monoclinic HfCl4 (hafnium tetrachloride) in P2/c, biaxially strained by +2% in the (001) plane, cell otherwise fixed
functional: DFT (LDA)
remark: doubtful
average electron effective mass: 2.67 m0

monoclinic AgNiF4 in P2_1/c, up-up-down-down antiferromagnetic order
functional: BEEF-vdW
net spin moment: 0.00 μ_B/atom

SrTiPb2O6 in P4mm
functional: DFT (r2SCAN)
average electron effective mass: 0.29 m0

wurtzite gallium antimonide
functional: DFT-PBEsol
volume: 28.5 Å³/atom

tetragonal Ti2MoNi in P4/mmm, in the unit cell of Ti2MoPd
functional: DFT (r2SCAN)
computed VBM–CBM gap: 0.00 eV

C15 HfW2 in Fd-3m
functional: DFT-PBEsol
bulk modulus: 236 GPa

Pt2ZnPb2 in P-3m1
functional: rev-vdW-DF2
volume: 22.1 Å³/atom

trigonal ZrTi2Pt3Si3 in P3m1, biaxially strained by +2% in the (0001) plane, cell otherwise fixed
functional: DFT-PBEsol
directionally averaged hole effective mass (harmonic mean): 0.653 m0
energy difference ΔE with respect to the unstrained lattice: 16.40 meV atom⁻¹
average of the two in-plane principal stresses (tension taken as positive): 7.417 GPa

YPt2B2C in I4/mmm, -1% uniaxial strain along [001]
functional: HISS+SOC
density of states N(E) averaged over approximately EF ± 0.2 eV: 0.247 states/eV per atom

monoclinic Mn2GeCl6 in C2/m, magnetic moments in a 90° spiral
functional: rVV10
net spin moment: 0.00 μ_B/atom

KH2PO3Se in Cm, +3.6% shear strain between [100] and [010]
functional: mBJ
remark: doubtful
directionally averaged hole effective mass (harmonic mean): 3.594 m0

tetragonal BeHg3Te4 in P-4m2
functional: SevenNet-0 (machine-learned potential)
Hill shear modulus: 10.53 GPa
VRH Young's modulus: 29.01 GPa
C11: 55.40 GPa
C12: 26.53 GPa
C13: 34.89 GPa
C33: 53.08 GPa

rhombohedral NaLi2Rh3S6 in R-3
functional: TASK
computed minimum vertical band gap: 1.472 eV

HfGe2 in Cmcm
functional: optB88-vdW
remark: doubtful: it includes the strain energy of another functional's geometry
E_form: -0.40 eV atom⁻¹

cubic IrRu7 in Fm-3m, in the unit cell of IrCo7
functional: DFT (r2SCAN)
average nearest-neighbour interatomic distance: 2.535 Å
mean Ru-site bond distance (CN = 12): 2.535 Å

SiP2O6F2 in P-3
functional: HSE06+D3
computed minimum vertical band gap: 8.746 eV

tetragonal HfSiS in P4/nmm
functional: DFT-PBEsol
bulk modulus: 149 GPa

cubic Pd3Al in Pm-3m, in the unit cell of Pd3Sn
functional: BEEF-vdW
C44: 46.60 GPa
ν_VRH: 0.335
polycrystalline P-wave velocity: 3.810 km/s
polycrystalline transverse sound velocity: 1.898 km/s
Debye temperature (elastic): 247.2 K

tetragonal MgPb4SSe4 in I4/m
functional: hybrid DFT (HSE06)
cell parameter a: 9.453 Å
length of lattice vector c: 6.091 Å
density ρ: 7.329 g cm⁻³
average nearest-neighbour interatomic distance: 2.820 Å
min. S–1NN distance: 2.901 Å
maximum first-shell bond length around sulfur: 3.045 Å

trigonal Ti3TaZn2C2 in P3m1
functional: DFT-PBEsol
volume: 13.6 Å³/atom

orthorhombic KCu2PSe4 in I222
functional: DFT-PBEsol
remark: without LO-TO splitting
highest Γ-point phonon frequency: 407 1/cm

monoclinic Sc5In2N7 in C2/m, C2/m ordered phase, 38% dissimilar pairs
functional: vdW-DF-cx
E_form: -1.73 eV atom⁻¹

SnGeC4 in Cm
functional: PET-OMAD-S (machine-learned potential)
volume: 11.8 Å³/atom

cubic Nb2MoRu in Fm-3m
functional: SOGGA11
computed VBM–CBM gap: 0.00 eV

InGa2B2Bi5 in R3m
functional: rVV10
density of states N(E) averaged over approximately EF ± 0.2 eV: 0.192 states/eV per atom

trigonal NbW2MoS8 in P3m1
functional: DFT (r2SCAN)
density of states N(E) averaged over approximately EF ± 0.4 eV: 0.195 states/eV per atom

monoclinic VTaO4 in P2/c
functional: DFT (r2SCAN)
net spin moment: 0.33 μ_B/atom

rhombohedral Co2IrAl4 in R-3m
functional: DFT-PBEsol
remark: without LO-TO splitting
highest Γ-point phonon frequency: 391 1/cm

orthorhombic Co5Ni6Al in Immm
functional: TM
density of states N(E) averaged over approximately EF ± 0.4 eV: 0.924 states/eV per atom
spin polarization near the Fermi level: -61.31 %
largest on-site spin moment: 1.768 Bohr magnetons

hexagonal GdGa2 in P6/mmm, ε = +3% along [1-100], all other strain components zero
functional: DFT (r2SCAN)
net spin moment: 2.43 μ_B/atom

tetragonal Ba3Sc2Cr2As2O5 in I4/mmm
functional: DFT (r2SCAN)
density of states N(E) averaged over approximately EF ± 0.4 eV: 0.258 states/eV per atom
largest on-site spin moment: 3.291 Bohr magnetons

Ba3GeO in Pm-3m, on the lattice of Ba3SnO
functional: LC-ωPBE
computed VBM–CBM gap: 3.63 eV
experiment: unstrained Ba3GeO (orthorhombic inverse perovskite, Pnma): band gap 0.58 eV (ceramic, 300 K, diffuse reflectance)